Computed values

Formula & Space group & Case & Functional & Result & measured \\
\hline
InGa$_3$Al$_4$As$_8$ & C2, No. 5 & at 1.5 GPa & DFT-HSE06 & lattice constant a 11.38 Å; lattice constant b 11.39 Å; lattice constant c 8.048 Å; density 4.640 g/cm³; mean distance to the nearest neighbour 2.451 Å; shortest distance from Ga to its first shell of neighbours 2.439 Å & - \\
Bi$_4$Se$_7$S & Cm, No. 8 & -1.6% uniaxial strain along [010] & r2SCAN+D3(BJ) & lattice constant a 16.76 Å; lattice constant b 4.076 Å; lattice constant c 12.06 Å; density 7.233 g/cm³; mean distance to the nearest neighbour 2.587 Å; shortest distance from Se to its first shell of neighbours 2.351 Å & - \\
A15 Ta$_3$Sn & - & at 6 GPa & DFT-r2SCAN & lattice constant a 5.247 Å; density 15.21 g/cm³; mean distance to the nearest neighbour 2.701 Å; shortest distance from Ta to its first shell of neighbours 2.623 Å; longest distance from Ta to its first shell of neighbours 3.213 Å; change in volume -2.912 % & Ta3Sn (Pm-3n) at ambient pressure: a = 5.276 Å (diffraction) \\
Y$_5$O$_7$ & C2/m, No. 12 & +1.5% uniaxial strain along [010] & DFT-r2SCAN & lattice constant a 10.95 Å; lattice constant b 3.304 Å; lattice constant c 9.491 Å; density 5.596 g/cm³; mean distance to the nearest neighbour 2.272 Å; shortest distance from Y to its first shell of neighbours 2.211 Å & - \\
Fe$_2$Ni$_9$As & P4/mmm, No. 123 & at 5 GPa & DFT-PBEsol & lattice constant a 3.481 Å; lattice constant c 10.44 Å; density 9.382 g/cm³; mean distance to the nearest neighbour 2.444 Å; shortest distance from Ni to its first shell of neighbours 2.440 Å; longest distance from Ni to its first shell of neighbours 2.493 Å & - \\
Y$_3$Ir & Cmcm, No. 63 & at 8 GPa & DFT-r2SCAN & lattice constant a 3.829 Å; lattice constant b 11.58 Å; lattice constant c 8.771 Å; density 7.839 g/cm³; mean distance to the nearest neighbour 2.832 Å; shortest distance from Y to its first shell of neighbours 2.822 Å & - \\
MgLaPtIn3 & Pmma & -1.5% biaxial strain in the (001) plane & DFT-r2SCAN & lattice constant a 8.237 Å; lattice constant b 4.334 Å; lattice constant c 7.650 Å; density 8.547 g/cm³; mean distance to the nearest neighbour 2.800 Å; shortest distance from Mg to its first shell of neighbours 2.589 Å & - \\
Ba4SnGe3O12 & P1 & +2% biaxial strain in the (001) plane & DFT-HSE06 & lattice constant a 4.597 Å; lattice constant b 5.996 Å; lattice constant c 12.99 Å; density 5.001 g/cm³; mean distance to the nearest neighbour 1.951 Å; shortest distance from Ge to its first shell of neighbours 1.719 Å & - \\
TlCuTiTe$_3$ & P2$_1$/m, No. 11 & - & DFT-HSE06 & lattice constant a 8.594 Å; lattice constant b 3.996 Å; lattice constant c 10.53 Å; density 6.976 g/cm³; mean distance to the nearest neighbour 2.785 Å; β of the conventional cell 113.1 ° & a = 8.409, b = 3.956, c = 10.261 Å (single crystal, 115 K, single-crystal X-ray diffraction, on the paper's own axes) \\
Pt$_3$Se & Cmcm, No. 63 & at 4 GPa & DFT-r2SCAN & lattice constant a 8.868 Å; lattice constant b 5.335 Å; lattice constant c 5.578 Å; density 16.72 g/cm³; mean distance to the nearest neighbour 2.494 Å; shortest distance from Se to its first shell of neighbours 2.460 Å & - \\
Cu$_3$P & Pm$\bar{3}$m, No. 221 & - & DFT-HSE06 & lattice constant a 4.406 Å; density 4.304 g/cm³; mean distance to the nearest neighbour 2.203 Å & Cu3P (P63cm): density 7.147 g/cm³ \\
Ir$_2$CuAl$_4$ & R$\bar{3}$m, No. 166 & - & DFT-r2SCAN & lattice constant a 4.212 Å; lattice constant c 19.97 Å; density 9.029 g/cm³; mean distance to the nearest neighbour 2.503 Å; shortest distance from Ir to its first shell of neighbours 2.477 Å; longest distance from Ir to its first shell of neighbours 2.883 Å & - \\